Calculated properties

We ran vdW-DF on L12 NbRu$_{3}$ and found that its computed E$_{g}$ is 0.0 eV. In the lab, NbRu3 (phase not stated) shows a band gap of 0 eV (a metal, no gap). We ran PBEsol+DMFT on CoMn2NbO6 (space group P1) and found that its maximum PM-phase persistent d-shell moment is 4.707 Bohr magnetons and its max. instantaneous d moment is 4.737 Bohr magnetons. We ran r²SCAN+rVV10 on MoTa$_{2}$SnSe$_{8}$ (molybdenum tantalum tin selenide) (space group P2/m) and found that its mean atomic volume is 23 Å3/atom. When Hf$_{2}$TiO (hafnium titanium oxide) (space group Cc) is calculated with MACE-MPA-0 (machine-learned potential), the incompressibility is 164 GPa. We ran r2SCAN on Cd$_{2}$Hg$_{2}$SeTe$_{3}$ (space group P3m1) and found that its mean atomic volume is 34 Å3/atom. When Mo$_{3}$GaC$_{2}$ (molybdenum gallium carbide) (space group P6$_{3}$/mmc) is calculated with PBEsol, the mean atomic volume is 12 Å3/atom. When Ge5C3 (space group P-4m2) is calculated with GFN1-xTB (tight binding), the minimum optical phonon frequency ω$_{min}$ at the Γ point (imaginary modes negative) is -848.4 1/cm. We ran BEEF-vdW on Ca$_{2}$La$_{2}$CuAgO$_{8}$ (space group Amm2) (remark: doubtful: it includes the strain energy of another functional's geometry) and found that its formation enthalpy is -2.1 eV/atom. When La$_{2}$FeCoO$_{6}$ (lanthanum iron cobalt oxide) (space group R-3) is calculated with r2SCAN, the mean atomic volume is 11 Å3/atom. We ran SevenNet-l3i5 (machine-learned potential) on Ca$_{6}$Al$_{2}$O (calcium aluminum oxide) (space group Fm-3m) and found that its incompressibility is 32 GPa. When SnO (tin oxide) (space group Pmn2$_{1}$) is calculated with PET-MAD-S 1.6+D3(BJ) (machine-learned potential), the mean atomic volume is 19 Å3/atom. In experiments on SnO (P4/nmm), the volume is 17.48 Å³/atom (diffraction). We ran PBEsol on SnHgZn2S4 (space group I-42m) (-2% biaxial strain in the (001) plane) and found that its mean atomic volume is 23 Å3/atom. We ran r2SCAN on Ag$_{3}$CuSe$_{2}$ (silver copper selenide) (space group R32) (-0.5% (11-20) biaxial strain) and found that its unit-cell parameter c is 8.301 Å, its density is 7.131 g/cm^3, its average nearest-neighbor distance is 2.510 Å, its shortest Se–neighbor distance in the first coordination shell is 2.296 Å, its longest Se bond length in the first coordination shell is 2.296 Å and its ε$_{⊥}$ (normal to the (11-20) plane) is 0.703 %. In experiments on unstrained Ag1.5Cu0.5Se (alloy, fcc, Fm-3m), the density is 7.9 g/cm³ (573 K, X-ray diffraction). When wadsleyite (Mg$_{2}$SiO$_{4}$) (+3.6% (001) biaxial strain) is calculated with PBEsol, the computed E$_{g}$ is 4.3 eV. When unstrained Mg2SiO4 (Pnma) is measured, the optical gap is 8.4 eV (optical absorption and reflectivity). We ran HSE06 on the W-Rh-Co-Al compound W$_{2}$Rh$_{2}$CoAl$_{5}$ (space group P-1) (ordered P-1 structure) and found that its N(E) within ~0.4 eV of E$_{F}$ is 0.298 states/eV per atom. We ran HSE06+D3 on C$_{8}$H$_{9}$NS (space group P-1) and found that its computed smallest valence-to-conduction band gap at the same k-point is 3.356 eV. We ran PBEsol on the Ta-Nb compound TaNb$_{10}$ (space group C2/m) (at 15 gigapascals) and found that its mean atomic volume is 16 Å3/atom. When MnP-type IrSi (space group Pnma) (+4.5% uniaxial strain along [010]) is calculated with HSE06, the computed E$_{g}$ is 0.0 eV. We ran HSE06 on MnCoGe (manganese cobalt germanide) (space group P6$_{3}$/mmc) (-0.75% [11-20] uniaxial strain) (remark: doubtful) and found that its mean atomic volume is 13 Å3/atom. When Ti$_{2}$HfS$_{4}$Se$_{2}$ (space group Cm) is calculated with rev-vdW-DF2, the N(E) within ~0.2 eV of E$_{F}$ is 0.160 states/eV per atom. We ran optB86b-vdW on the Mg-La-Ag-Zn compound MgLa$_{4}$Ag$_{2}$Zn (space group R-3m) and found that its N(E) within ~0.2 eV of E$_{F}$ is 1.179 states/eV per atom. We ran r2SCAN on the Fe-Ni-Ga compound Fe$_{4}$NiGa$_{2}$ (space group R-3m) (biaxially strained by +1.5% in the (0001) plane, cell otherwise fixed) and found that its magnetization M is 1.5 μB per atom. When the Cr-Co-Cu compound CrCo$_{5}$Cu$_{2}$ (space group I4/mmm) is calculated with MACE-MPA-0 (machine-learned potential), the isotropic shear modulus μ (Hill approximation) is 94.24 GPa, the E$_{VRH}$ is 241.1 GPa, the elastic constant C$_{11}$ is 246.6 GPa, the elastic constant C$_{12}$ is 139.5 GPa, the elastic constant C$_{13}$ is 145.7 GPa and the elastic constant C$_{33}$ is 289.7 GPa. When ScGa$_{3}$Al$_{3}$N$_{7}$ (scandium gallium aluminum nitride) (space group Cm) (-1.5% [010] uniaxial strain) is calculated with PBEsol, the hole eff. mass (directional harmonic avg.) is 1.013 m0, the elastic strain energy is 2.271 meV/atom and the tension-positive uniaxial stress is -4.197 GPa. When C$_{4}$H$_{3}$OsO$_{4}$P (space group Cc) is calculated with AK13, the ⟨ε$_{∞}$⟩ is 2.637 and the zero-frequency electronic refractive index (directional average) is 1.624. When VS$_{2}$ (vanadium sulfide) (space group P4$_{2}$/mnm) is calculated with OFR2, the mean atomic volume is 17 Å3/atom. When PdCrO$_{4}$ (palladium chromium oxide) (space group Cmmm) (all spins aligned parallel) is calculated with r2SCAN (remark: doubtful), the mean atomic volume is 10 Å3/atom. When a sheet of WS2 (-0.5% biaxial strain in its plane) is calculated with HSE06, the computed smallest valence-to-conduction band gap at the same k-point is 2.325 eV. We ran PBEsol on Ga$_{2}$Al$_{5}$P$_{4}$Bi$_{3}$ (space group R3m) and found that its elastic constant C$_{33}$ is 119.5 GPa, its elastic constant C$_{44}$ is 24.78 GPa, its VRH Poisson's ratio is 0.292, its aggregate compressional wave velocity V$_{P}$ is 4.429 km s⁻¹, its transverse sound velocity v$_{t}$ of the polycrystalline aggregate is 2.401 km s⁻¹ and its θ$_{D}$^el is 273.6 K. When the Fe-Al compound Fe$_{7}$Al (space group I4/mmm) is calculated with MEAM (force field), the minimum optical phonon frequency ω$_{min}$ at the Γ point (imaginary modes negative) is 150.4 1/cm. When Mo5Ge3 (space group I4/mcm) (-0.75% uniaxial strain along [110]) is calculated with r2SCAN, the mean atomic volume is 15 Å3/atom. We ran G0W0+BSE on Sr$_{2}$Al$_{2}$O$_{5}$ (strontium aluminum oxide) (space group Immm) and found that its ground-state direct-exciton binding energy is 1.019 eV and its refractive index at 589 nm including excitonic effects is 1.658.